Co4GeSi3 (R3, #146) / DFT-PBEsol / atomic volume 11 Å³ per atom
NbWO4 (Cmmm, #65), -0.5% uniaxial strain along [010] / DFT-PBEsol / atomic volume 11 Å³ per atom
ScVMnOs (F-43m) / DFT-PBE (remark: doubtful) / atomic volume 14 Å³ per atom
NiNaO2 (Cmcm, #63), spins alternating (010) planes / DFT-PBEsol / atomic volume 10 Å³ per atom [measured: NiNaO2 (C2/m): volume = 9.98 Å³/atom (diffraction)]
GaInNAs (R3m, #160) / PET-MAD-S 1.6 (machine-learned potential) / atomic volume 19 Å³ per atom
HgMn2S3 (P3m1, #156) / MACE-MPA-0 (machine-learned potential) / atomic volume 24 Å³ per atom
NiPtGeSi (P21/m, #11), +1.5% uniaxial strain along [010] / DFT-r2SCAN / atomic volume 14 Å³ per atom
SrCsCl3 (P1, #1) / PET-OMat-S (machine-learned potential) (remark: doubtful) / atomic volume 38 Å³ per atom
InGaO2 (P63/mmc) / MACE-MPA-0 (machine-learned potential) / atomic volume 13 Å³ per atom
Ru2LaLiO6 (P4/mmm, #123) / PET-OMat-S (machine-learned potential) / atomic volume 12 Å³ per atom
NiAs-type CrTe, no spin / DFT-r2SCAN / atomic volume 18 Å³ per atom [measured: CrTe (P63/mmc): volume = 21.31 Å³/atom (diffraction)]
wurtzite AlN (P63mc) / PET-MAD-S 1.6 (machine-learned potential) / atomic volume 10 Å³ per atom [measured: volume = 10.43 Å³/atom (diffraction)]